Calculated properties

Crystal	Space group	Case	Theory	Remark	Result	observed
Li2Cr3TeO8	R-3m	+2.25% biaxial strain in the (10-10) plane, other dimensions held	PET-OMat-S (machine-learned potential)	-	energy relative to the unstrained cell 9.352 meV/atom; mean in-plane stress, positive in tension 5.660 GPa	-
ordered In0.5Al0.5N	P3m1	-	PET-OMAD-S (machine-learned potential)	-	bulk modulus 159 GPa	-
Cd1 Cl6 Hf1	R-3m	-	rev-vdW-DF2	-	energy of formation -1.62 eV per atom	-
Cd2HgS3	P3m1	-	LDA	doubtful: the gap is so narrow that the bands may be inverted	mean electron mass 0.03 electron masses	-
Ag1 Ga1	Pm-3m	-	r²SCAN	-	density of states within about 0.2 eV of the Fermi level 0.349 states/eV per atom; elastic constant C11 67.21 GPa; elastic constant C12 81.31 GPa; elastic constant C44 0.83 GPa	-
La1 Pd5	P6/mmm	-	WC	-	volume 18.1 Å³ per atom	volume = 17.97 Å³/atom (diffraction)
S2 Se8 V2 Zr3	P3m1	-	LDA	doubtful: it includes the strain energy of another functional's geometry	energy of formation -1.09 eV per atom	-
ordered InP0.5As0.5	P-4m2	-	LDA	without LO-TO splitting	top optical phonon 306 cm⁻¹	-
Pt2 S6 Sn1	P-31m	-2% isotropic strain within the (0001) plane	PBE+D3(BJ)	doubtful	hole mass (harmonic mean over directions) 0.933 m_e	-
murdochite-type Ni6MnO8	-	-1% [110] uniaxial strain	MACE-MPA-0 (machine-learned potential)	not the ground state	volume 10.1 Å³ per atom	unstrained Ni6MnO8 (Fm-3m): volume = 9.60 Å³/atom (diffraction)
Mn1 Zn3	P4/mmm	-	vdW-DF2	-	density of states within about 0.4 eV of the Fermi level 0.430 states/eV per atom; largest spin moment on one atom 3.021 μB	Mn1 Zn3 (α): ordered moment = 2.5 μB (for Mn, neutron diffraction)
Ga1 Ge1 H1 Sr1	P3m1	(10-10) in-plane biaxial strain of +2%, no out-of-plane cell relaxation	HSE06@PBE	-	calculated smallest direct gap 0.663 eV	-
Fe2 Pd1	C2/m	-	GGA-PBEsol	not the ground state	energy of formation 0.11 eV per atom	-
zinc(II) sulfide	P3m1	+2.4% [1-100] uniaxial strain	r²SCAN	-	energy relative to the unstrained cell 3.420 meV/atom; uniaxial stress, positive in tension 2.432 GPa	-
NaLiNb2O6	R3	+3.6% biaxial strain in the (0001) plane, other dimensions held	mBJ	doubtful	hole mass (harmonic mean over directions) 3.972 m_e	-
hexagonal WC	P-6m2	-	r²SCAN	-	density of states within about 0.2 eV of the Fermi level 0.130 states/eV per atom	-
Hf6 S10 Se1 Te1	-	two-dimensional crystal, +2% in-plane biaxial strain	GGA-PBE	-	electron affinity 4.94 eV	-
L10-ordered MnGa	-	+1% isotropic strain within the (001) plane	LAK	-	net moment 1.51 μB per atom	-
Eu7 Ge10 Hg4 Li4	Cmmm	-	PBE+U	-	calculated gap between filled and empty bands at the mesh's k-points, which can be wider than the band gap (0 if under 0.1 eV) 0.00 eV	-
Ba4 O15 Pb1 Zr5	Cmmm	-	GGA-PBE	-	lowest optical phonon at the zone centre (negative if imaginary) -91.87 cm⁻¹	-
InCu7O4	C2/m	-	GGA-PBE	doubtful	lattice constant a 6.479 Å; lattice constant b 6.055 Å; β of the conventional cell 99.80 °; mean distance from the In site to its 2 nearest neighbours 2.497 Å	-
Al1 As1 Ga3 N3	P3m1	-	PET-MAD-S 1.6 (machine-learned potential)	-	volume 13.6 Å³ per atom	-
CoPt2PdSi4	Pm	-	GGA-PBEsol	-	density of states within about 0.2 eV of the Fermi level 0.275 states/eV per atom	-
Pt1 Se4 Ta1	P2/m	-	PBE+D3(BJ)	-	energy of formation -0.44 eV per atom	-
Fe1 Mn1 Ni6	P4/mmm	-	WC	-	density of states within about 0.2 eV of the Fermi level 0.761 states/eV per atom; spin polarisation near the Fermi level -29.81 %; largest spin moment on one atom 3.120 μB	-
L21 CrCo2Al	-	+1.6% isotropic strain within the (001) plane	PET-OMat-S (machine-learned potential)	-	energy relative to the unstrained cell 4.526 meV/atom; mean in-plane stress, positive in tension 3.980 GPa	-
Co1 Ni1 Ru1	I4mm	-	MACE-MPA-0 (machine-learned potential)	-	shear modulus (Hill average) 120.9 GPa; Young's modulus (Hill average) 308.0 GPa; elastic constant C11 387.8 GPa; elastic constant C12 123.3 GPa; elastic constant C13 170.2 GPa; elastic constant C33 340.3 GPa	-
Ag1 Au1 Se1	Cmcm	-	optB88-vdW	doubtful: it relaxed to a cell whose proportions differ from the given one's by over 8%	volume 22.1 Å³ per atom	-
A15 triniobium germanide	-	+1% isotropic strain within the (110) plane	PET-OMat-S (machine-learned potential)	-	energy relative to the unstrained cell 2.510 meV/atom; mean in-plane stress, positive in tension 2.288 GPa	-
ordered Hf0.5Zr0.5N	P-3m1	-	r²SCAN	doubtful	density of states within about 0.2 eV of the Fermi level 0.281 states/eV per atom	-
B1 N2 Na3	P2_1/c	+0.8% isotropic strain within the (100) plane	GGA-PBEsol	-	mean electron mass 0.45 electron masses	-
Al3 P2 Sb1	P3m1	-	PBE0	-	calculated smallest direct gap 2.024 eV	-